1. B20 RuGe (space group P213): vdW-DF-cx formation enthalpy -0.29 eV/atom
2. cubic TaN: r²SCAN-L average volume per atom 10.8 Å³/atom; vs observed: TaN (P6/mmm): volume 11.28 Å³/atom (diffraction)
3. InCl3 (space group C2/m): rev-vdW-DF2 unit-cell parameter a 6.451 Å, unit cell dimension b 11.159 Å, c 6.306 Å, angle between the a and c axes 109.52 deg; vs observed: a = 6.415, b = 11.09, c = 6.292 Å (229.99 K, X-ray diffraction, on the paper's own axes)
4. strontianite (SrCO3) (space group Pnma): rev-vdW-DF2 average volume per atom 12.9 Å³/atom; vs observed: volume 12.76 Å³/atom (diffraction)
5. vacancy-ordered double perovskite Rb₂TeBr₆ (space group Fm3̄m, #225): GGA-PBEsol unit-cell parameter a 10.708 Å; vs observed: a = 10.713 Å (X-ray diffraction)
6. MgO, structure relaxed at the r²SCAN level: LC-ωPBE calculated electronic band gap 12.21 eV; vs observed: band gap 7.77 eV (reflectance)
7. SmRh2 (space group Fd-3m): PBE+D3 unit-cell parameter a 7.526 Å; vs observed: a = 7.539 Å (MgCu2 type)
8. cubic perovskite KMnF₃ (space group Pm3̄m, #221): r²SCAN+U formation enthalpy -3.04 eV/atom
9. NdScO₃ (space group Pnma, #62), lattice parameters and atomic positions from r2SCAN+rVV10: r²SCAN optical permittivity ε_opt 4.53
10. hcp Sc (space group P63/mmc): revPBE+D3 average volume per atom 23.1 Å³/atom; vs observed: volume 25.00 Å³/atom (diffraction)
11. HfAu2 (space group I4/mmm): optB86b-vdW net spin moment 0.00 μ_B/atom
12. double perovskite Cs₂NaBiCl₆: DFT-LDA formation enthalpy -1.79 eV/atom
13. hexagonal HfB₂: vdW-DF2 aggregate shear modulus 212 GPa, E_iso 487 GPa, ν_iso 0.151, second-order elastic constant C11 543 GPa, second-order elastic constant C12 73.5 GPa, second-order elastic constant C13 119 GPa; vs observed: shear modulus 228 GPa, Young's modulus 480 GPa (hexagonal), Poisson's ratio 0.12 (AlB2 type)
14. C11b MoSi₂: optB86b-vdW aggregate shear modulus 181 GPa, E_iso 421 GPa, ν_iso 0.161, second-order elastic constant C11 397 GPa, second-order elastic constant C12 113 GPa, second-order elastic constant C13 88.5 GPa; vs observed: shear modulus 164.8 GPa (tetragonal, sample density 5.991 g/cm3, about 96% dense), Young's modulus 421 GPa (ceramic), Poisson's ratio 0.165 (tetragonal, about 95% dense, 5.991 g/cc), C11 417 GPa, C12 115 GPa (C11b, single crystal, 0 K values), C13 87.5 GPa (C11b, single crystal, 0 K values)
15. La₃CuO₂S₃ (space group Pnma, #62): PBE0 average volume per atom 19.3 Å³/atom; vs observed: volume 19.20 Å³/atom (diffraction)
16. stibiocolumbite (NbSbO₄): BLYP optical permittivity ε_opt 5.58
17. antimonselite (Sb₂Se₃): SCAN formation enthalpy -0.22 eV/atom; vs observed: formation enthalpy -127 kJ/mol (orthorhombic)
18. rhombohedral BiI₃: GGA-PBE calculated min. direct gap 2.61 eV; vs observed: smallest direct gap 1.96 eV (single crystal, spectroscopic ellipsometry)
19. defect chalcopyrite HgGa₂S₄, structure relaxed at the r²SCAN level: PBEsol-1/2 calculated electronic band gap 2.73 eV; vs observed: band gap 2.84 eV (defect chalcopyrite, 298 K)
20. CsCl-type IrAl: r²SCAN+rVV10, corrected for spin-orbit coupling formation enthalpy -0.99 eV/atom; vs observed: formation enthalpy -185 kJ/mol (give or take 0.018, by direct synthesis calorimetry)
21. CaAlSiN₃ (space group Cc, #9), structure relaxed at the r²SCAN level: CAM-B3LYP calculated electronic band gap 7.86 eV; vs observed: CaAlSiN3 (Cmc21): optical gap 5.3 eV (powder, absorption edge, approximate, diffuse reflection)
22. C15 YRh₂: HSEsol unit-cell parameter a 7.405 Å; vs observed: a = 7.488 Å (C15 Cu2Mg type)
23. UO2 (space group Fm-3m): r²SCAN+U, at 300 K with vibrations average volume per atom 13.9 Å³/atom; vs observed: volume 13.63 Å³/atom (diffraction)
24. Tl4CdI6 (space group P4/mnc): BLYP (remark: it relaxed far from the starting structure) average volume per atom 49.1 Å³/atom; vs observed: volume 37.16 Å³/atom (293 K, diffraction)